According to DFT (LDA), Cd2ZnSeTe2 [Imm2] has a computed smallest direct gap of 0.507 eV.
According to HSE06@PBE, Ca₂SbPO₆ [Fm-3m] has a computed smallest direct gap of 4.127 eV.
At the r²SCAN+D3(BJ) level, high quartz (SiO₂) shows a computed smallest direct gap of 6.399 eV. Experimentally, SiO2 (P42/mnm) has an optical gap of 8.75 eV (single crystal, 290 K, optical absorption threshold).
According to GW (G0W0@PBEsol), BaSiO3 [Amm2] has a computed smallest direct gap of 5.612 eV.
At the DFT (r2SCAN) level, rhombohedral BiAlO₃ [R3c] shows a computed smallest direct gap of 3.468 eV.
According to GW (G0W0@PBE), cubic perovskite CsPbCl₃ ((111) in-plane biaxial strain of +0.8%) has a computed smallest direct gap of 3.165 eV.
At the GLLB-SC level, Al₅BN₆ [R3] (+2.4% axial strain in the [0001] direction) shows a computed smallest direct gap of 6.603 eV.
According to hybrid DFT (HSE06), zinc-blende Si₀.₅Ge₀.₅ has a computed smallest direct gap of 2.277 eV.
According to GW (G0W0@PBE), ordered Cd₀.₅Zn₀.₅S [P6₃mc] ((10-10) in-plane biaxial strain of +2%) has a computed smallest direct gap of 2.101 eV.
According to HSE06@PBE, monoclinic HfO₂ [P2₁/c] has a computed smallest direct gap of 5.950 eV. In experiments on it, the smallest direct gap is 5.61 eV (monoclinic, powder, 300 K, diffuse reflectance).
At the DFT-PBEsol level, ordered InGa₀.₅Al₀.₅S₃ [R3] shows a computed smallest direct gap of 1.161 eV.
At the rSCAN level, ordered In₀.₅Al₀.₅N [P3m1] shows a computed smallest direct gap of 1.407 eV. Measurements on In0.5Al0.5N (alloy, wurtzite, P63mc) find an optical gap of 2.56 eV (film, sputtered on sapphire, degenerate n-type 10^20-10^21 cm-3, Burstein-Moss shifted).
At the SCAN level, ordered NaBr₀.₇₅Cl₀.₂₅ [Pm-3m] ((001) in-plane biaxial strain of -1%) shows a computed smallest direct gap of 5.324 eV.
According to LDA (VWN), cubic LaAlO₃ (-3% axial strain in the [111] direction) has a computed smallest direct gap of 3.340 eV. In the lab, unstrained LaAlO3 (perovskite, R-3c) shows a band gap of 5.6 eV.
At the DFT-PBE level, a 2D sheet of TlGaTe₂ (in-plane uniaxial ε = +1.5%, ⊥ shortest lattice translation) shows a computed smallest direct gap of 0.624 eV.
At the HSE06@PBE level, ordered Al₀.₇₅Ga₀.₂₅N [P3m1] shows a computed smallest direct gap of 4.457 eV. Measurements on Al0.75Ga0.25N (alloy, wurtzite, P63mc) find a band gap of 5.25 eV (film, 300 K, deep-UV photoluminescence).